## Cs2ZrSeCl4 (space group P4/mmm)
r2SCAN results
formation energy: -2.15 eV per atom

## PrBiO3 (space group Pnma)
HSE06 results
remark: 4f levels left out
theoretical band gap: 3.78 eV

## KInS2 (space group R-3m)
r²SCAN+rVV10 results
volume: 23.6 Å³ per atom
expt.: KInS2 (C2/c): volume = 27.91 Å³/atom (diffraction)

## BaBr2 (space group Pbcm)
r²SCAN+rVV10 results
volume: 36.3 Å³ per atom
expt.: BaBr2 (Pnma): volume = 33.90 Å³/atom (diffraction)

## TlReO4 (space group Pnma)
r2SCAN results
electronic permittivity: 3.40
lowest optical vibration at Γ: -39 cm⁻¹
highest vibration at Γ, with the longitudinal shift: 1000 cm⁻¹

## PbGe2Se3 (space group Cmc21)
optB88-vdW results
magnetic moment: 0.00 μB per atom

## Heusler ScPd2In
r²SCAN, for the best-conducting or the mean polarisation results
energy of the lowest plasmon for the best-conducting or the mean polarisation: 11.81 eV

## Te2O3F2 (space group Pmn21)
r²SCAN+D4 results
formation energy: -1.45 eV per atom

## SrPb (space group Cmcm)
r²SCAN+rVV10 results
formation energy: -0.72 eV per atom

## Li2BaPb (space group Pmmn)
r²SCAN+rVV10 results
theoretical band gap: 0.00 eV

## Li2TaSbO6 (space group R3)
r2SCAN results
remark: without LO-TO splitting
highest zone-center phonon: 864 cm⁻¹

## Zn2MoO4F2 (space group C2)
r²SCAN+rVV10 results
static dielectric constant: 15.5

## SrIBr (space group Pbcm)
r²SCAN, of the electrons alone, at long wavelengths results
birefringence: 0.022
refractive index: 1.903

## Zr3Sb (space group Pm-3n)
r2SCAN results
magnetic moment: 0.00 μB per atom

## CsAuS (space group Cmcm), carriers: holes
PBEsol, with the gap widened to HSE06's results
electronic permittivity with the gap widened to HSE06's: 4.1
static permittivity with the gap widened to HSE06's: 8.7

## LiH2SI (space group Pmma)
the Bethe-Salpeter equation (on r²SCAN's bands) results
total oscillator strength of the first bright exciton: 7.19 per nm³
height of the lowest singlet exciton above the lowest triplet: 526.4 meV
best-polarised oscillator strength of the first bright exciton: 21.6 per nm³
binding energy of the lowest singlet exciton by the Bethe-Salpeter equation: 0.961 eV
height of the first bright exciton above the lowest singlet: 304 meV